{"formula": "AlB2PAs2", "sg": "No. 44", "case": "(100) surface plane, film thickness 7.0 Å", "xc": "DFT (r2SCAN)", "nearest-neighbor distance averaged over all atoms [angstrom]": 2.043, "geometric slab thickness excluding atomic radii [angstrom]": 5.724, "minimum distance between any two atoms [angstrom]": 1.920}
{"formula": "BaCaMn2O5", "sg": "No. 123", "xc": "N12", "remark": "not the ground state", "net magnetic moment μ [μB/atom]": 0.83}
{"formula": "Rh3Zn", "sg": "No. 139", "xc": "hybrid DFT (HSE06)", "average DOS within approximately ±0.4 eV of the Fermi level [states/eV per atom]": 0.534}
{"formula": "NbAuAl", "sg": "No. 194", "xc": "MACE-MPA-0 (machine-learned potential)", "incompressibility [GPa]": 149}
{"formula": "Ti2RuAu", "sg": "P4/mmm", "case": "(110) surface, 6.4 Å film", "xc": "hybrid DFT (HSE06)", "remark": "doubtful: it includes the strain energy of another functional's geometry", "surface formation energy [J/m2]": 1.80}
{"formula": "BaSr3Au8Al4Sn4", "sg": "No. 107", "xc": "MACE-MPA-0 (machine-learned potential)", "max. Γ phonon freq. (computed cell) [cm⁻¹]": 271.9, "excess enthalpy over a mechanical mixture of P4/nmm BaAu2AlSn and P4/nmm SrAu2AlSn [meV per atom]": 0.655}
{"formula": "Mg2NiBr6", "sg": "No. 12", "case": "substitutional Te on the Br site (next to 2 Mg and 1 Ni), sublattice concentration 1/18", "xc": "r2SCAN+rVV10", "net μ_spin per cell [μ_B]": 5, "largest local magnetic moment (spin contribution) [μ_B]": 1.553}
{"formula": "NaAlSe2", "sg": "C2/c", "case": "Sb substituting for Se, 1 in 16", "xc": "revTPSS", "net μ_spin per cell [μ_B]": 1, "largest local magnetic moment (spin contribution) [μ_B]": 0.282}
{"formula": "Fr2NaTlCl6", "sg": "No. 225", "case": "substitutional Hg on the Na site, sublattice concentration 1/4", "xc": "DFT (PBEsol)", "substitution energy [eV]": 2.67}
{"formula": "YTaN2O", "sg": "No. 26", "case": "neutral N monovacancy (site 1 of 2), 40-atom supercell, elemental reference states", "xc": "DFT (PBEsol)", "formation enthalpy [eV]": 3.19}
{"formula": "GeSiO4", "sg": "P2221", "case": "neutral O vacancy (next to 2 Si), 24-atom cell, from the pure elements", "xc": "SCAN", "remark": "doubtful: it includes the strain energy of another functional's geometry", "formation enthalpy [eV]": 5.82}
{"formula": "CaBi2O4", "sg": "No. 12", "case": "substitutional Sb on the Bi site, sublattice concentration 1/8", "xc": "MACE-MPA-0 (machine-learned potential)", "substitution energy [eV]": -0.39}
{"formula": "W2SeTe3", "sg": "No. 11", "case": "2D sheet, 2-layer-thick film", "xc": "HSE12s", "ionization potential [eV]": 4.83}
{"formula": "gallium antimonide (GaSb)", "sg": "No. 166", "case": "neutral Ga monovacancy, Ga-rich limit, 28-atom supercell", "xc": "PET-MAD-S 1.6 (machine-learned potential)", "formation enthalpy [eV]": 1.87}
{"formula": "Au6Ag2Zn3", "sg": "C2/m", "case": "(100) surface, 4.6 Å film", "xc": "hybrid DFT (HSE06)", "calculated energy band gap [eV]": 0.00}
{"formula": "NbMo8", "sg": "No. 139", "case": "(110) surface plane, film thickness 20.0 Å", "xc": "hybrid DFT (HSE06)", "work function φ [eV]": 4.58}
{"formula": "CeCoGe3", "sg": "No. 107", "xc": "DFT (PBEsol)", "average DOS within approximately ±0.2 eV of the Fermi level [states/eV per atom]": 1.289}
{"formula": "HgZnSSe", "sg": "No. 6", "xc": "r2SCAN+SOC", "orientationally averaged effective hole mass (harmonic average) [mₑ]": 0.164}
{"formula": "Co3IrAl4", "sg": "No. 47", "xc": "DFT (r2SCAN)", "unit-cell edge length a [angstrom]": 2.894, "cell length b [angstrom]": 4.061, "unit cell dimension c [angstrom]": 8.096, "mass density [g cm⁻³]": 8.325, "nearest-neighbor distance averaged over all atoms [angstrom]": 2.454, "mean bond length at the Al site for 8-fold coordination [angstrom]": 2.491}
{"formula": "ScGa", "sg": "Cmcm", "case": "(100) surface, 4.0 Å film", "xc": "hybrid DFT (HSE06)", "average DOS within approximately ±0.2 eV of the Fermi level [states/eV per atom]": 1.181}
{"formula": "SrNi2Ge2", "sg": "No. 139", "case": "(101) surface plane, film thickness 7.6 Å", "xc": "DFT (r2SCAN)", "average DOS within approximately ±0.2 eV of the Fermi level [states/eV per atom]": 0.571}
{"formula": "TiNb2Ge6", "sg": "No. 21", "xc": "hybrid DFT (HSE06)", "average DOS within approximately ±0.4 eV of the Fermi level [states/eV per atom]": 0.260}
{"formula": "LiCuRuBr6", "sg": "No. 146", "xc": "hybrid DFT (HSE06)", "largest local magnetic moment (spin contribution) [μ_B]": 1.034}
{"formula": "scheelite-type yttrium orthovanadate", "sg": "No. 88", "xc": "HSEsol", "calculated widest DOS gap near the Fermi level E_F [eV]": 4.493, "calculated occupied-unoccupied gap [eV]": 4.493, "experimental value": "YVO4 (I41/amd): optical gap 3.78 eV (at an unstated temperature, by optical absorption, on a single crystal)"}
{"formula": "Hf4Se", "case": "(100) film, about 8 Å thick", "xc": "HSE12s", "calculated energy band gap [eV]": 0.00}
{"formula": "Al3Sb2As", "sg": "No. 63", "xc": "DFT (PBEsol)", "speed of sound (longitudinal, polycrystalline) [km/s]": 4.419, "polycrystalline shear wave velocity [km/s]": 2.081, "Debye temperature (elastic) [K]": 251.0}
{"formula": "Ag3Cu4", "sg": "No. 166", "case": "(11-20) surface plane, film thickness 5.5 Å", "xc": "WC", "remark": "doubtful: the k-mesh, or the interpolation on it, may be too coarse", "work function φ [eV]": 4.22}
{"formula": "Sr2Cu3InSn4", "sg": "No. 21", "case": "substitutional Y on the Sr site, sublattice concentration 1/6", "xc": "hybrid DFT (HSE06)", "substitution energy [eV]": 0.10}
{"formula": "HfGeO4", "sg": "I41/a", "case": "(101) surface, 4.4 Å film", "xc": "hybrid DFT (HSE06)", "nearest-neighbor distance averaged over all atoms [angstrom]": 1.788, "geometric slab thickness excluding atomic radii [angstrom]": 4.066, "minimum distance between any two atoms [angstrom]": 1.733}
{"formula": "ScBiSb2S6", "sg": "Cm", "xc": "HSE06+D3(BJ)", "calculated energy band gap [eV]": 1.31}
{"formula": "KScTi2O6", "sg": "No. 15", "case": "(001) surface plane, film thickness 8.8 Å", "xc": "DFT (PBEsol)", "ionization potential [eV]": 5.93}
{"formula": "Nb2VRh", "sg": "No. 131", "case": "substitutional W on the vanadium site, sublattice concentration 1/8", "xc": "hybrid DFT (HSE06)", "average DOS within approximately ±0.4 eV of the Fermi level [states/eV per atom]": 0.649}